Computed values

Crystal  Symmetry  Case  Method  Remark  Result  measured
Cd2O6SnTi  R3, no. 146  biaxially strained by +2% in the (0001) plane  HSE06  -  calculated direct gap E_g,dir 3.746 eV  -
K2La2O7Sr3  Immm, no. 71  +2.4% strain along [100], no Poisson relaxation  PBEsol  -  average nearest-neighbor distance 2.418 angstrom; shortest bond length from O to its first coordination sphere 2.305 angstrom; maximum first-shell bond length around oxygen 2.892 angstrom  -
HfNb2O10Zr2  R-3m, no. 166  biaxially strained by -1% in the (0001) plane  SevenNet-0 (machine-learned potential)  -  strain energy per atom 1.690 meV atom⁻¹; mean in-plane stress σ_∥ (positive = tensile) -2.473 GPa  -
LiMgO4V  Cmcm, no. 63  -  PBE+U  -  ΔE_f -2.68 eV per atom  -
CoCu2Pt2  R3m, no. 160  under uniaxial strain of +3% in the [11-20] direction  PBEsol  -  density of electronic states g(E) within roughly 0.2 eV on either side of the Fermi level 0.805 states/eV per atom; spin polarization around the Fermi energy -53.86 %; largest atomic spin magnetic moment 1.801 μB; strain energy per atom 8.772 meV atom⁻¹; uniaxial stress (+ tensile, − compressive) 6.738 GPa  -
SnGe  P63mc  -  PET-OMat-S (machine-learned potential)  -  volume per atom 30.1 A^3/atom  -
AgCo4Cu3  I4/mmm, no. 139  -  optB86b-vdW  -  density of electronic states g(E) within roughly 0.2 eV on either side of the Fermi level 1.065 states/eV per atom; spin polarization around the Fermi energy -72.03 %; largest atomic spin magnetic moment 1.697 μB  -
GaLi2O4Rh  P-3m1, no. 164  -  PBEsol  -  density 4.623 g/cc; average nearest-neighbor distance 1.830 angstrom; a-axis length 3.061 angstrom; c-axis length 11.09 angstrom; mean distance d_avg of the 6 nearest atoms from the Ga site 2.034 angstrom  -
ordered Si0.5Ge0.5  Pmma, no. 51  biaxially strained by +1.2% in the (100) plane  PW91  without LO-TO splitting  highest-frequency Γ mode without LO–TO splitting 459 1/cm  Si0.5Ge0.5 (diamond-type random alloy, Fd-3m): highest zone-centre phonon = 490 cm⁻¹ (film, 300 K, Raman scattering)
ordered Sn0.3125Ge0.3125Si0.375  Cm, no. 8  biaxially strained by +2.25% in the (001) plane  PET-OMat-S (machine-learned potential)  -  strain energy per atom 8.604 meV atom⁻¹; mean in-plane stress σ_∥ (positive = tensile) 2.281 GPa  -
AsFeO6ReSr  R3, no. 146  in the unit cell of SrAsFeMnO6  PBE  -  magnetic moment per atom 0.20 μB per atom  -
ordered Cd0.5Mg0.5S0.75Te0.25  P3m1, no. 156  -  PBE  without LO-TO splitting  highest-frequency Γ mode without LO–TO splitting 350 1/cm  -
BaS2Sn  R-3m, no. 166  -  PBE0  -  calculated direct gap E_g,dir 2.653 eV  BaS2Sn (monoclinic, P21/c): band gap = 2.4 eV
YAl3Ga2N6  P3m1  -1.2% biaxial strain in the (0001) plane  PBEsol  -  strain energy per atom 4.874 meV atom⁻¹; mean in-plane stress σ_∥ (positive = tensile) -6.908 GPa  -
β-quartz GeO2  -  -  PBE  doubtful: it includes the strain energy of another functional's geometry  ΔE_f -1.48 eV per atom  GeO2 (phase not stated): formation enthalpy = -580 kJ/mol (298 K)
Se  Pm-3m, no. 221  -  r2SCAN  -  density of electronic states g(E) within roughly 0.2 eV on either side of the Fermi level 0.488 states/eV per atom; average Fermi velocity 15.99 10⁵ m/s  -
SeTeW  P-6m2, no. 187  biaxially strained by +1% in the (0001) plane  PET-OMat-S+D3(BJ) (machine-learned potential)  -  strain energy per atom 2.680 meV atom⁻¹; mean in-plane stress σ_∥ (positive = tensile) 1.930 GPa  -
Fe2MnNi9  P4/mmm, no. 123  biaxially strained by -1% in the (001) plane  WC  -  magnetic moment per atom 1.19 μB per atom  -
Ba2O6SnZr  P4/mmm, no. 123  biaxially strained by +1.2% in the (110) plane  PBEsol  without LO-TO splitting  highest-frequency Γ mode without LO–TO splitting 744 1/cm  -
BiGeSbSe4  -  2D sheet  HSE06  -  ionization potential 5.90 eV  -
As2Sb2Zn4Zr  P4/mmm, no. 123  -  PBEsol  -  density of electronic states g(E) within roughly 0.2 eV on either side of the Fermi level 0.293 states/eV per atom; isotropic shear modulus μ (Hill approximation) 29.69 GPa; Hill-averaged Young's modulus 78.03 GPa; elastic stiffness constant C11 114.1 GPa; elastic stiffness constant C12 39.70 GPa; elastic stiffness constant C13 43.43 GPa  -
ordered Cd0.5Zn0.5Al2O4  F-43m, no. 216  -  PBEsol  doubtful  direction-averaged hole mass m_h (harmonic mean) 0.885 m₀  -
Pb3Si2C3  P3m1  -  LDA  -  ΔE_f 0.53 eV per atom  -
CePdSn  F-43m, no. 216  -  r2SCAN+rVV10  doubtful: the gap is so narrow that the bands may be inverted  direction-averaged hole mass m_h (harmonic mean) 0.944 m₀  -
C3GeSi3Sn  Pm, no. 6  biaxially strained by -0.8% in the (010) plane  LDA  -  maximum first-shell bond length around germanium 2.300 angstrom; perpendicular strain ε_⊥ along the (010) normal 0.597 %  -
AgCsO  I4/mmm, no. 139  I4/m starting geometry  PBE  -  energy relative to the I4/mmm phase -0.01 meV atom⁻¹  -
α-Al2O3  -  (0001) in-plane biaxial strain of -3.6%, no out-of-plane cell relaxation  PBE  -  average electron effective mass 0.41 m₀  -
ordered TaAs1.5P0.5  Cm, no. 8  under uniaxial strain of +2% in the [001] direction  PBE  -  strain energy per atom 5.104 meV atom⁻¹; uniaxial stress (+ tensile, − compressive) 4.571 GPa  -
InLaO4Sr  I4mm, no. 107  -  PBE  -  volume per atom 15.9 A^3/atom  -
ordered ScIn0.5Ga0.5O3  R3, no. 146  biaxially strained by -0.75% in the (0001) plane  PBEsol  -  a-axis length 5.261 angstrom; c-axis length 14.10 angstrom; density 5.460 g/cc; average nearest-neighbor distance 2.010 angstrom; shortest bond length from In to its first coordination sphere 2.106 angstrom; maximum first-shell bond length around indium 2.257 angstrom  -
KFe3Al8O17  Cm  -  r2SCAN  -  largest atomic spin magnetic moment 4.090 μB  -
AsB2GaN2  P3m1, no. 156  -  PET-OMat-S (machine-learned potential)  -  volume per atom 10.6 A^3/atom  -